Simulation summary

rSCAN gives PbZnSe2 (space group P3m1) (remark: doubtful: it includes the strain energy of another functional's geometry) a formation energy of -0.59 eV/atom.
PBEsol predicts that LaHfNO2 (space group I2_12_12_1) has a formation energy of -2.89 eV/atom.
Experimentally, NbCo2 (Fd-3m) has a formation enthalpy of -13.7 kcal/mol, or -0.198 eV/atom (298 K). RPBE predicts that NbCo2 (space group Fd-3m) (remark: doubtful: it includes the strain energy of another functional's geometry) has a formation energy of -0.10 eV/atom.
revPBE+D3(BJ) gives In3GaP4 (space group Amm2) (C2 order) a formation energy of -0.22 eV/atom.
LAK predicts that Sn2GeP4 (space group P2_1/m) has a formation energy of 0.26 eV/atom.
MACE-MPA-0 (machine-learned potential) predicts that MnFe2CoPd8 (space group Pmm2) has a formation energy of -0.11 eV/atom.
r2SCAN gives GeZrO3 (space group Amm2) (remark: doubtful: it includes the strain energy of another functional's geometry) a formation energy of -2.53 eV/atom.
PBE predicts that NiW2 (space group Fm-3m) has a formation energy of 0.78 eV/atom.
MACE-MPA-0+D3(BJ) (machine-learned potential) predicts that TiSi3O8 (space group C2) has a formation energy of -2.98 eV/atom.
SevenNet-l3i5 (machine-learned potential) predicts that PbHfO2F2 (space group R3m) has a formation energy of -2.84 eV/atom.
rev-vdW-DF2 predicts that GePb4C5 (space group R3m) has a formation energy of 1.18 eV/atom.
SevenNet-l3i5 (machine-learned potential) gives LiCaAuAl (space group F-43m) a formation energy of -0.44 eV/atom.
r²SCAN+rVV10 gives LuLaFe4 (space group F-43m) (remark: doubtful: it includes the strain energy of another functional's geometry) a formation energy of 0.10 eV/atom.
As measured, InP (F-43m) has a formation enthalpy of -88.7 kJ/mol (298 K). PBE gives zinc blende indium phosphide (space group F-43m) a formation energy of -0.24 eV/atom.
rSCAN predicts that SnSiO4 (space group Cmmm) (remark: doubtful: it includes the strain energy of another functional's geometry) has a formation energy of -2.23 eV/atom.
WC gives NbTeF2 (space group P4/mmm) a formation energy of -1.86 eV/atom.
PBE gives SrPbSn2O6 (space group I-42m) (remark: doubtful: it includes the strain energy of another functional's geometry) a formation energy of -1.64 eV/atom.
LDA predicts that Pd3Bi2AlCl2 (space group I-4m2) has a formation energy of -0.55 eV/atom.
PBE gives Pt2CoNiSi8 (space group R3m) a formation energy of -0.41 eV/atom.
AM05 gives Pb3SSe2 (space group C2/m) (remark: doubtful: it includes the strain energy of another functional's geometry) a formation energy of -0.53 eV/atom.
PBEsol predicts that TaRuRhAl (space group P4mm) has a formation energy of -0.66 eV/atom.
LAK gives Zn2PbBi (space group Pm) (remark: doubtful: it includes the strain energy of another functional's geometry) a formation energy of 0.20 eV/atom.
PBEsol predicts that Sr2ZrHfO6 (space group Pmm2) has a formation energy of -3.40 eV/atom.
PBEsol gives Ca2LiGe (space group F-43m) a formation energy of -0.19 eV/atom.
Measurements on Au3Pd (alloy, Fm-3m) find a formation enthalpy of -32 kJ/mol, or -0.082 eV/atom (298 K, direct reaction calorimetry). r2SCAN gives Au3Pd (space group Pmmn) a formation energy of -0.08 eV/atom.
LDA predicts that TiSn3S5Se3 (space group P3m1) (remark: doubtful: it includes the strain energy of another functional's geometry) has a formation energy of -0.63 eV/atom.
PBE predicts that TiSn3S6Se2 (space group Cm) (remark: doubtful: it includes the strain energy of another functional's geometry) has a formation energy of -0.50 eV/atom.
PBEsol predicts that Ni3Sn2Sb2 (space group Cm) has a formation energy of -0.24 eV/atom.
PBE predicts that Hf4SSe5Te2 (space group Pm) (remark: doubtful: it includes the strain energy of another functional's geometry) has a formation energy of -1.06 eV/atom.
PBE+U gives Eu2Fe15Ga2B3 (space group R-3m) a formation energy of 0.00 eV/atom.
r2SCAN gives KLaZr2O6 (space group Pmm2) a formation energy of -3.49 eV/atom.
LDA gives ScBN2 (space group Amm2) a formation energy of -1.21 eV/atom.